DFT results

1. gamma-gallium(II) selenide, under 4.5 GPa pressure: LDA (VWN) computed direct gap E$_{g}$,dir 0.755 eV [measured: GaSe (R3m) at ambient pressure: band gap = 2.0 eV]
2. cesium hexachlorotantalate(V) (CsTaCl$_{6}$) (space group R$\bar{3}$): DD-RSH-CAM computed direct gap E$_{g}$,dir 5.562 eV
3. In2Ga5P6Sb (space group R3m), +2.25% biaxial strain in the (0001) plane: r2SCAN computed direct gap E$_{g}$,dir 0.183 eV
4. NaCuCdS$_{2}$ (space group P3m1), under 6 GPa pressure: DSH computed direct gap E$_{g}$,dir 2.220 eV
5. CaHfPb$_{2}$O$_{6}$ (space group F$\bar{4}$3m): DD-RSH-CAM computed direct gap E$_{g}$,dir 5.165 eV, 50th-percentile optical transition energy 9.110 eV
6. RhAsS (space group Pmn2$_{1}$), same cell size and shape as CoAsS: HSE06 computed direct gap E$_{g}$,dir 1.611 eV, 50th-percentile optical transition energy 4.643 eV
7. PbTi$_{4}$O$_{9}$ (space group C2): HSE06 computed direct gap E$_{g}$,dir 4.319 eV
8. Be2F3I (space group Cm), +1.5% uniaxial strain along [010]: rev-vdW-DF2 computed direct gap E$_{g}$,dir 4.570 eV
9. TlSe-type In$_{0.5}$Ga$_{0.5}$Te: HSE06 computed direct gap E$_{g}$,dir 0.227 eV
10. selenium (Se) (space group C2/c), under 4 GPa pressure: HSEsol computed direct gap E$_{g}$,dir 0.971 eV [measured: Se (P3221) at ambient pressure: smallest direct gap = 1.95 eV (at an unstated temperature)]
11. Au2HgSiSSe3 (space group Cm): r2SCANh computed direct gap E$_{g}$,dir 1.427 eV, 50th-percentile optical transition energy 5.171 eV
12. LiSbSe2 (space group R-3m): HSE06 computed direct gap E$_{g}$,dir 1.048 eV
13. alpha-cristobalite GeO2 (space group P41212): HSE06 computed direct gap E$_{g}$,dir 5.552 eV, directional harmonic mean hole mass ⟨1/m$_{h}$*⟩⁻¹ 2.821 m_e [measured: GeO2 (rutile, P42/mnm): band gap = 4.68 eV (10 K, optical absorption)]
14. TlAu$_{2}$BiCl$_{6}$ (space group R$\bar{3}$): rSCAN computed direct gap E$_{g}$,dir 2.623 eV
15. Al$_{4}$NP$_{2}$As (space group P3m1): SCAN0 computed direct gap E$_{g}$,dir 1.413 eV
16. MgMoN$_{2}$ (space group P6$_{3}$/mmc), sheared by +4.5% between the [11$\bar{2}$0] and [0001] axes: DD-RSH-CAM computed direct gap E$_{g}$,dir 2.463 eV, 50th-percentile optical transition energy 5.977 eV
17. ordered Ga$_{0.25}$Al$_{0.75}$P (space group P$\bar{4}$3m): HSE06@PBE computed direct gap E$_{g}$,dir 2.314 eV
18. TlInB$_{2}$O$_{6}$ (space group R$\bar{3}$), -2% biaxial strain parallel to (11$\bar{2}$0): LDA computed direct gap E$_{g}$,dir 2.377 eV
19. ordered In$_{1.5}$Ga$_{0.5}$Ge$_{2}$O$_{7}$ (space group R$\bar{3}$m): HSE06 computed direct gap E$_{g}$,dir 3.081 eV
20. Al7Sb5As2 (space group R3m), +2% biaxial strain in the (0001) plane, other dimensions held: WC computed direct gap E$_{g}$,dir 0.418 eV
21. ordered Sn$_{0.25}$Ge$_{0.75}$Se$_{0.5}$Te$_{0.5}$ (space group R3m), -0.75% [1$\bar{1}$00] uniaxial strain: HSE06 computed direct gap E$_{g}$,dir 0.734 eV
22. BaMg$_{2}$Si$_{2}$O$_{7}$ (space group C2/c), uniaxial strain ∥ [100]: +2%, transverse dimensions constant: GW (G0W0 from r2SCAN) computed direct gap E$_{g}$,dir 7.254 eV
23. LuHO$_{2}$ (space group P2$_{1}$/m): HSE06 computed direct gap E$_{g}$,dir 5.618 eV
24. KAsH4 (space group C2): HSE06 computed direct gap E$_{g}$,dir 3.350 eV, directional harmonic mean hole mass ⟨1/m$_{h}$*⟩⁻¹ 0.451 m_e
25. zinc-blende indium(III) phosphide, sheared by +2.25% between the [001] and [110] axes: r2SCANh computed direct gap E$_{g}$,dir 1.506 eV, E(ε) − E(0) 1.975 meV/atom, tangential stress 1.091 GPa [measured: unstrained InP (cubic (-43m), F-43m): band gap = 1.35 eV]
26. ZrTiSe2H2Br2 (space group R3m), -1.5% biaxial strain in the (0001) plane: rev-vdW-DF2 computed direct gap E$_{g}$,dir 1.359 eV
27. zinc(II) selenide (ZnSe) (space group R3m), +0.5% biaxial strain parallel to (0001): HSE06 computed direct gap E$_{g}$,dir 2.341 eV [measured: unstrained ZnSe (cubic, F-43m): band gap = 2.8 eV]
28. Rb4CuAu3O8 (space group Cm), at 2 GPa: MN15 computed direct gap E$_{g}$,dir 4.483 eV
29. C10H8Br2F2Sb2Pt (space group P-1), +2% biaxial strain in the (100) plane: sX-LDA computed direct gap E$_{g}$,dir 0.817 eV
30. C$_{7}$H$_{7}$ClN$_{2}$S (space group P$\bar{1}$), under 2 GPa pressure: SCAN+rVV10 computed direct gap E$_{g}$,dir 3.583 eV
31. CaCuAs (space group P-62m): HSE06 computed direct gap E$_{g}$,dir 0.252 eV
32. MgLa$_{2}$SnO$_{6}$ (space group R$\bar{3}$): PBEsol computed direct gap E$_{g}$,dir 4.305 eV